Simulation summary

| compound | space group | case | method | calculated band gap [eV] | experimental value |
|---|---|---|---|---|---|
| double perovskite MgLa2ZrO6 | - | - | HSE | 5.98 | - |
| Ta3N5 | Cmcm | - | GGA-PBEsol | 1.12 | - |
| Ca2La2Pd2CuAg | Cm | - | GGA-PBEsol | 0.00 | - |
| PtAg2 | P-3m1 | - | DFT-LDA | 0.00 | - |
| Mn2AuN(11-20) surface | R-3m | 8.6 Å thick layer | HSE | 0.00 | - |
| Mg3Au2Ag2(0001) surface | R-3m | 20.1 Å thick layer | DFT-LDA | 0.00 | - |
| MnFe4(001) surface | I4/mmm | 7.0 Å thick layer | PBEsol+SOC | 0.00 | - |
| RuPt2Ni2Al5 | P4mm | (110) surface, 8.5 Å film | HSEsol+SOC | 0.00 | - |
| K2HgCl4(001) surface | C2/m | 13.8 Å thick layer | HSEsol | 4.01 | - |
| TiCo2Al5 | I4/mmm | - | HSE | 0.00 | - |
| Cu2ZnGeS2Se2 | Pmn2_1 | - | HSE | 1.50 | Cu2ZnGeS2Se2 (alloy, I-4): band gap = 1.69 eV (film, external quantum efficiency edge) |
| CsO3Br(11-20) surface | R3m | 9.7 Å thick layer | HSE | 6.16 | - |
| Sc2Pd2Sn(100) surface | P4/mbm | 15.0 Å thick layer | HSE | 0.00 | - |
| Mn2FeGa | Fm-3m | (110) surface, 4.1 Å film | HSE12 | 0.00 | - |
| Sc6PAs5 | C2/m | - | GGA-PBEsol | 0.00 | - |
| BaSrBi2O5 | Pnma | - | DFT-LDA | 2.29 | - |
| BaMgS2 | Pnma | (100) surface, 10.7 Å film | HSE | 2.51 | - |
| TiNi4P2(001) surface | P4_2/mnm | 5.3 Å thick layer | GGA-PBEsol | 0.00 | - |
| RhSn4(110) surface | Ccce | 8.3 Å thick layer | HSE | 0.00 | - |
| Ag2GaBO4(100) surface | I-4 | 12.1 Å thick layer | HSE03 | 1.93 | - |
| ordered Hf0.25Ti0.75Se2 | P-3m1 | - | DFT-LDA | 0.00 | - |
| RhTeBr | C2/m | sheet, 3 layers | HISS+SOC | 1.99 | - |
| Hf3NbAl2C2(11-20) surface | P3m1 | 6.4 Å thick layer | HISS | 0.00 | - |
| GaAlSeS | P-3m1 | sheet, 4 layers | HSE06+D3 | 2.29 | - |